- Pd5SnPb (#123), -1% uniaxial strain along [001]: r²SCAN cell parameter a 4.067 Å, lattice parameter c 7.574 Å, mass per unit volume 11.37 g cm⁻³, mean NN distance 2.772 Å, shortest Pb–X distance (X in the first shell) 2.763 Å, maximum distance from Pb to its first-shell neighbors 2.763 Å
- Ti4ZnRh (#129), at 4 GPa: r²SCAN cell parameter a 3.026 Å, lattice parameter c 20.01 Å, mass per unit volume 6.518 g cm⁻³, mean NN distance 2.687 Å, shortest Rh–X distance (X in the first shell) 2.660 Å, maximum distance from Rh to its first-shell neighbors 2.661 Å
- Sn2Pb2HgSe5 (#8): GGA-PBEsol cell parameter a 13.99 Å, cell length b 4.204 Å, lattice parameter c 10.22 Å, mass per unit volume 7.779 g cm⁻³, mean NN distance 2.897 Å, angle between the a and c axes of the conventional cell 117.6 degrees
- AlBrI2 (P-1): HSE06+D3 cell parameter a 7.233 Å, cell length b 7.674 Å, lattice parameter c 7.860 Å, mass per unit volume 3.488 g cm⁻³, mean NN distance 2.402 Å, shortest Br–X distance (X in the first shell) 2.251 Å
- MgScAu4Zn2 (#166), R-3m order with 100% unlike pairs: r²SCAN cell parameter a 4.574 Å, lattice parameter c 22.49 Å, mass per unit volume 12.07 g cm⁻³, mean NN distance 2.774 Å
- BaMnNiAs2 (#119), spins parallel: GGA-PBEsol cell parameter a 3.974 Å, lattice parameter c 12.60 Å, mass per unit volume 6.691 g cm⁻³, mean NN distance 2.571 Å
- cinnabar (HgS) (P3221), at 1.5 GPa: HSE06+D3 cell parameter a 4.144 Å, lattice parameter c 9.448 Å, mass per unit volume 8.248 g cm⁻³, mean NN distance 2.380 Å, shortest S–X distance (X in the first shell) 2.380 Å, maximum distance from S to its first-shell neighbors 2.380 Å [experiment: HgS (cinnabar, P3121) at ambient pressure: density = 8.1 g/cm³; HgS (α, cinnabar, P3121) at ambient pressure: a = 4.149, c = 9.495 Å]
- Pt5Cu (#65): r²SCAN cell parameter a 3.884 Å, cell length b 11.73 Å, lattice parameter c 3.886 Å, mass per unit volume 19.49 g cm⁻³, mean NN distance 2.719 Å, shortest interatomic distance involving Pt 2.704 Å
- β-indium(II) selenide, at 1 GPa: HSE06+D3 cell parameter a 3.995 Å, lattice parameter c 16.75 Å, mass per unit volume 5.559 g cm⁻³, mean NN distance 2.627 Å, shortest Se–X distance (X in the first shell) 2.627 Å, maximum distance from Se to its first-shell neighbors 2.627 Å [experiment: InSe (beta polytype, hexagonal, P63/mmc) at ambient pressure: a = 4.005, c = 16.66 Å (single crystal, X-ray diffraction); InSe (hexagonal, P63/mmc) at ambient pressure: density = 5.55 g/cm³]
- La2ScAlO6 (#87): r²SCAN cell parameter a 5.524 Å, lattice parameter c 7.884 Å, mass per unit volume 6.154 g cm⁻³, mean NN distance 2.037 Å
- TiVSn2S8 (#164), -2.4% biaxial strain in the (0001) plane: rVV10 cell parameter a 3.493 Å, lattice parameter c 23.49 Å, mass per unit volume 3.966 g cm⁻³, mean NN distance 2.500 Å, shortest V–X distance (X in the first shell) 2.431 Å, maximum distance from V to its first-shell neighbors 2.431 Å
- C20H16Br2 (#2), at 3 GPa: HSE06+D3 cell parameter a 3.996 Å, cell length b 7.202 Å, lattice parameter c 12.14 Å, mass per unit volume 2.024 g cm⁻³, mean NN distance 1.176 Å, shortest H–X distance (X in the first shell) 1.079 Å
- Si7GeSn6 (#44), at 2 GPa: r²SCAN cell parameter a 4.142 Å, cell length b 4.166 Å, lattice parameter c 41.32 Å, mass per unit volume 4.573 g cm⁻³, mean NN distance 2.513 Å, shortest Ge–X distance (X in the first shell) 2.591 Å
- NbGeAs (#129): r²SCAN cell parameter a 3.584 Å, lattice parameter c 7.940 Å, mass per unit volume 7.829 g cm⁻³, mean NN distance 2.666 Å
- C4H5ClN2O4 (P21/c): HSE06+D3 cell parameter a 5.189 Å, cell length b 8.556 Å, lattice parameter c 15.23 Å, mass per unit volume 1.841 g cm⁻³, mean NN distance 1.198 Å, angle between the a and c axes of the conventional cell 105.5 degrees [experiment: a = 5.276, b = 8.627 Å (294 K, diffraction, on the paper's own axes)]
- η-AuSn4 (Ccce): GGA-PBEsol cell parameter a 6.490 Å, cell length b 11.76 Å, lattice parameter c 6.523 Å, mass per unit volume 8.959 g cm⁻³, mean NN distance 2.861 Å [experiment: a = 6.516 Å (298 K, Bond X-ray diffractometry, on the paper's own axes); AuSn4 (η, PtSn4 type, Aea2): density = 9.2 g/cm³]
- Lu3PdNi2 (#123): r²SCAN cell parameter a 3.307 Å, lattice parameter c 10.06 Å, mass per unit volume 11.30 g cm⁻³, mean NN distance 2.861 Å, shortest Lu–X distance (X in the first shell) 2.844 Å, maximum distance from Lu to its first-shell neighbors 3.542 Å
- orthorhombic barium indium oxide: r²SCAN cell parameter a 16.71 Å, cell length b 6.145 Å, lattice parameter c 5.989 Å, mass per unit volume 6.311 g cm⁻³, mean NN distance 2.218 Å, shortest O–X distance (X in the first shell) 2.046 Å [experiment: a = 16.754, b = 6.105, c = 5.973 Å (diffraction, on the paper's own axes)]
- Bi2YS4Cl (C2/m): r²SCAN cell parameter a 12.83 Å, cell length b 3.977 Å, lattice parameter c 8.593 Å, mass per unit volume 5.609 g cm⁻³, mean NN distance 2.764 Å, angle between the a and c axes of the conventional cell 115.1 degrees
- Pb5SSe4 (#12), +1% biaxial strain in the (001) plane: HSE cell parameter a 14.52 Å, cell length b 4.376 Å, lattice parameter c 10.55 Å, mass per unit volume 7.880 g cm⁻³, mean NN distance 3.049 Å, shortest S–X distance (X in the first shell) 3.015 Å
- Zr4N3O (Cmmm): r²SCAN cell parameter a 6.491 Å, cell length b 9.193 Å, lattice parameter c 3.249 Å, mass per unit volume 7.244 g cm⁻³, mean NN distance 2.259 Å
- NbSiSe (#129): r2SCAN+rVV10 cell parameter a 3.428 Å, lattice parameter c 9.416 Å, mass per unit volume 6.001 g cm⁻³, mean NN distance 2.589 Å
- C3H12AlN (#160), at 3 GPa: HSE06+D3 cell parameter a 8.662 Å, lattice parameter c 6.131 Å, mass per unit volume 1.114 g cm⁻³, mean NN distance 1.228 Å
- Rb3FeH6 (#225): GGA-PBEsol cell parameter a 8.500 Å, mass per unit volume 3.443 g cm⁻³, mean NN distance 1.994 Å